Computed values

InAl2P3 (P3m1)
functional: HSE06
calculated lowest direct bandgap: 2.809 eV

tetragonal Gd₂O₂Se (I4/mmm), cell parameters taken from Gd₂O₂Te
functional: r2SCAN
maximum site-projected spin moment: 6.757 μB

cubic Cs₂LiInCl₆ (Fm-3m)
functional: PBE
remark: without LO-TO splitting
top zone-centre optical mode: 260 cm^-1
experiment: Cs2LiInCl6 (R-3m): highest zone-centre phonon = 321 cm⁻¹ (powder, Raman)

rhombohedral InBPSb (R3m)
functional: PBE+D3(BJ)
wavenumber of the lowest-lying optical phonon at the Brillouin zone centre (negative if imaginary): 66.13 cm^-1

monoclinic Ge₈Se₃Te₅ (Cm)
functional: PBEsol
atomic volume: 24.4 Å³ per atom

FeS, sheet
functional: PET-OMat-S (machine-learned potential)
remark: without LO-TO splitting
top zone-centre optical mode: 407 cm^-1

orthorhombic Ca₃SiSe (Imma), (001) plane strained biaxially by -2%
functional: PBEsol
remark: without LO-TO splitting
top zone-centre optical mode: 296 cm^-1

tetragonal BiOI (P4/nmm), +1.6% biaxial strain in the (001) plane
functional: PBE+D3(BJ)
remark: without LO-TO splitting
top zone-centre optical mode: 414 cm^-1